DFT results

When Rb5AgTe3 in P-62m (at 4 GPa) is calculated with PBEsol, the mean electron mass is 0.22 m_e.
We ran r2SCAN+rVV10 on orthorhombic Cs2PbMgBr6 in Pmm2, no. 25 and found that its mean electron mass is 0.23 m_e.
We ran PBE+D3(BJ) on monoclinic WMoS2Se2 in Cm, no. 8 (uniaxially strained by +3.6% along [001], zero transverse strain) (remark: doubtful) and found that its mean electron mass is 1.10 m_e.
When Cs3BiSbBr9 in P3m1 (+3.38% shear strain between [11-20] and [1-100]) is calculated with PBEsol, the mean electron mass is 0.36 m_e.
We ran GLLB-SC on rhombohedral Tl3SbTe3 in R3m, no. 160 (+4.5% shear, axes [1-100] and [0001]) and found that its mean electron mass is 0.23 m_e.
When orthorhombic CdSO4 in Cmcm, no. 63 is calculated with LDA+U, the mean electron mass is 0.43 m_e.
When ZnWO4 in P2/c (+1% uniaxial strain along [010]) is calculated with PBE (remark: doubtful: the differences between the cells may be largely numerical noise or rounding), the mean electron mass is 1.24 m_e.
When cubic BaTiO3 in Pm-3m (+1.8% shear strain between [110] and [001]) is calculated with PW91, the mean electron mass is 0.59 m_e. As measured, unstrained BaTiO3 (phase not stated) has an electron mass of 10 m_e (smallest effective mass, slightly oxygen-deficient).
We ran PBEsol on β-Li2SO4 in P2_1/c, no. 14 (-1.5% axial strain in the [010] direction) and found that its mean electron mass is 0.64 m_e.
When rhombohedral perovskite CsGeBr3 (same cell size and shape as CsGeCl3) is calculated with PBE+D3 (remark: doubtful: the gap is so narrow that the bands may be inverted), the mean electron mass is 0.06 m_e.
When wurtzite GaN in P63mc (+2% biaxial strain in the (0001) plane) is calculated with LDA, the mean electron mass is 0.16 m_e. Experimentally, unstrained GaN (P63mc) has an electron mass of 0.22 m_e (300 K, experimental literature value).
When orthorhombic Mg2SnSe3 in Immm, no. 71 is calculated with r²SCAN, the mean electron mass is 0.34 m_e.
When orthorhombic Sr2BiNbO6 in Pmm2, no. 25 (at p = 12 GPa) is calculated with PBEsol (remark: doubtful: the gap is so narrow that the bands may be inverted), the mean electron mass is 1.54 m_e.
When monoclinic YCuSe2 in P2_1/c, no. 14 is calculated with PBEsol, the mean electron mass is 0.22 m_e.
We ran mBJ on akimotoite (MgSiO3) (-1% biaxial strain parallel to (0001)) and found that its mean electron mass is 0.44 m_e.
When monoclinic ordered Cd0.75Zn0.25Se in Cm, no. 8 is calculated with PW91, the mean electron mass is 0.06 m_e.
We ran PBE+D3(BJ) on rhombohedral InGaO3 in R32, no. 155 ((0001)-plane biaxial strain: -2.25%, cell clamped out of plane) and found that its mean electron mass is 0.19 m_e.
When tetragonal ScInAl2N4 in I-4, no. 82 is calculated with PBE, the mean electron mass is 0.30 m_e.
When SnSiO4 in F-43m is calculated with AM05, the mean electron mass is 0.48 m_e.
When AlBN2 in P-3m1 (at 4.5 GPa) is calculated with PBEsol+D3, the mean electron mass is 0.56 m_e.
We ran PBEsol on an isolated sheet of CdF2 and found that its mean electron mass is 0.55 m_e.
When monoclinic Ca4GeN4 in P2_1/c, no. 14 (+1.5% biaxial strain parallel to (010)) is calculated with r²SCAN, the mean electron mass is 0.37 m_e.
We ran WC on rhombohedral MgCd2Zn2S5 in R3m, no. 160 (at p = 2 GPa) and found that its mean electron mass is 0.17 m_e.
We ran WC on rhombohedral AgLiNb2O6 in R3, no. 146 (same cell size and shape as NaLiNb2O6) and found that its mean electron mass is 1.27 m_e.